Simulation summary

## gamma-copper(I) bromide in F-43m, +3% biaxial strain in the (001) plane
rev-vdW-DF2 results
calculated minimum direct band gap: 0.164 eV
observed: unstrained CuBr (F-43m): band gap 3.0 eV (approximate)

## WO3 (tungsten trioxide) in Pbca
HSE06@PBE results
calculated minimum direct band gap: 3.029 eV
observed: WO3 (P21/c): smallest direct gap 3.5 eV (direct optical gap, photoelectrochemical)

## HfGeO4 in P2/c
DFT-PBE results
calculated minimum direct band gap: 3.789 eV

## Ti2CO2 in I-4m2, at 6 GPa
hybrid DFT (HSE06) results
calculated minimum direct band gap: 1.634 eV

## Ge3Si3N8 in Pm
HSEsol results
calculated minimum direct band gap: 4.665 eV

## AlB3N4 in Pmm2
r2SCAN+D3(BJ) results
calculated minimum direct band gap: 3.311 eV

## CdZn3S4 in P-43m
GW (G0W0 from PBEsol) results
calculated minimum direct band gap: 2.703 eV
observed: Cd0.25Zn0.75S (alloy, P63mc): band gap 3.2 eV (film, optical absorption)

## Li6O2ClI in P4/mmm
DFT-PBE results
calculated minimum direct band gap: 4.314 eV

## orthorhombic perovskite barium titanate, +2% biaxial strain in the (010) plane, other dimensions held
hybrid DFT (HSE06) results
calculated minimum direct band gap: 4.150 eV
observed: unstrained BaTiO3 (tetragonal, P4mm): smallest direct gap 3.05 eV (single crystal, 298 K, from k^2 extrapolation, optical absorption edge)

## tetragonal BaO2 in I4/mmm
AM05 results
calculated minimum direct band gap: 2.187 eV

## HfZr2TiS8 in P-42m
hybrid DFT (HSE06) results
calculated minimum direct band gap: 1.584 eV

## α-germanium telluride
HSE06@PBE results
calculated minimum direct band gap: 0.742 eV

## Sc3Ga2N5 in C2/m
DFT (r2SCAN) results
calculated minimum direct band gap: 1.947 eV

## InGaO3 in R3c, -0.8% uniaxial strain along [11-20]
DFT-PBE results
calculated minimum direct band gap: 1.857 eV
observed: unstrained InGaO3 (β-Ga2O3 type, C2/m): band gap 3.3 eV (approximate)

## SnSSe in P63mc
PBE+D3(BJ) results
calculated minimum direct band gap: 0.903 eV

## O3Br, sheet
DFT-PBEsol results
calculated minimum direct band gap: 0.929 eV

## PbZnSSe in P3m1
PBE0@PBE results
remark: doubtful: the step to a band edge, which was taken from another method's bands, may not hold here
calculated minimum direct band gap: 1.130 eV

## ZrO2 in P42/nmc, +2.4% uniaxial strain along [001]
DFT-PBEsol results
calculated minimum direct band gap: 4.143 eV
observed: ZrO2 (tetragonal, P42/nmc): smallest direct gap 5.87 eV (film, nanostructure, 5 nm layers in Al2O3 nanolaminate, Al2O3 absorption subtracted, optical transmission and reflection)

## MgCd3Zn3O7 in Cm
revPBE+D3 results
calculated minimum direct band gap: 0.520 eV

## PbHg4S5 in Imm2, -1% biaxial strain in the (100) plane
HSE06@PBE results
calculated minimum direct band gap: 1.444 eV

## Pb2SeTe in P3m1
DFT-PBE results
calculated minimum direct band gap: 0.892 eV
observed: PbSe0.5Te0.5 (alloy, Fm-3m): band gap 0.3 eV (300 K, optical gap)

## YAgTe2 in P-421m, -2% uniaxial strain along [110]
WC results
calculated minimum direct band gap: 0.778 eV

## Ge2SiN4 in Cc
DFT-PBE results
calculated minimum direct band gap: 2.338 eV

## Y2Al3BN6 in P3m1
RPBE results
calculated minimum direct band gap: 1.780 eV